Simulation summary

orthorhombic Mn2Pt6Ni (Fmmm) was studied in r²SCAN (remark: not the ground state), where its average volume per atom equals 15 Å^3/atom.
Within PBEsol, a Sb_Sn center in orthorhombic Ag2FeSnSe4 (Pmn2_1) (1/4 substitution) is found to have a theoretical HOMO-LUMO gap of 0.000 eV.
Within PBEsol, a V_La (q = 0) center in tetragonal LaMnSi (P4/nmm) (24 atoms per supercell, pure elements as reference) is found to have an E_f of 3.1 eV.
A (001) film of NiHfAs2 (about 13 Å thick (on the ordered crystal's own axes), with P for the outermost As) was studied in PBEsol, where its theoretical bandgap energy equals 0.0 eV.
Within r²SCAN, cubic CoAgAl2 (Fm-3m) is found to have an a-axis length of 6.011 angstrom, a D_calc of 6.752 g/cm^3, an average distance from each atom to its closest neighbor of 2.603 angstrom and a minimum distance between any two atoms of 2.603 angstrom.
PdPt3Ni4Sn8 (I4mm) was studied in vdW-DF2, where its average volume per atom equals 22 Å^3/atom.
hexagonal CsH (P6_3/mmc) was studied in PBEsol, where its average volume per atom equals 30 Å^3/atom. As measured, CsH (Fm-3m) has a volume of 32.40 Å³/atom (diffraction).
Within HSE06, a Hf_i (q = 0) center in hexagonal Hf2CSi (P6_3/mmc) (32 atoms per supercell, pure elements as reference) (remark: doubtful: it includes the strain energy of another functional's geometry) is found to have an E_f of 2.5 eV.
tetragonal CaMg4La5 (P4/mmm) was studied in PBEsol, where its average volume per atom equals 31 Å^3/atom.
monoclinic Fe2Pd3Ni(100) (C2/m) (slab thickness = 15.8 Å) was studied in HSE06, where its electronic density of states near the Fermi level (within about 0.2 eV) equals 0.306 states/eV per atom, its spin polarisation near the Fermi level equals -34.73 % and its maximum site-projected spin moment equals 3.613 μ_B.
A (100)-oriented film of BaNi2Si (approx. thickness 10 Å, Sr instead of the outermost Ba) was studied in r²SCAN, where its electronic density of states near the Fermi level (within about 0.2 eV) equals 0.525 states/eV per atom.
Within LDA, a He_i (q = 0) center in tetragonal Nb2AlSb3 (P-4m2) (24 atoms per supercell, pure elements as reference) (remark: doubtful: it includes the strain energy of another functional's geometry) is found to have an E_f of 2.2 eV.
A V_Pt (q = 0) center in tetragonal Ti3Pt2Ga (P4/mmm) (24 atoms/cell) was studied in r2SCAN+SOC, where its electronic density of states near the Fermi level (within about 0.4 eV) equals 0.947 states/eV per atom.
The (101) surface of Fe2Co2Pd (I4/mmm) (10.9 Å film) was studied in PBEsol, where its magnetic moment equals 1.8 μB/atom.
Within PBEsol, Au substituting for Ru (site 5 of 11) in Ru11Rh3 (P3m1) (3.03% Au) is found to have an electronic density of states near the Fermi level (within about 0.4 eV) of 0.941 states/eV per atom.
The (010) surface of Pd6AgZn2 (Fmmm) (10.9 Å film) was studied in HSE06, where its electronic density of states near the Fermi level (within about 0.2 eV) equals 0.257 states/eV per atom.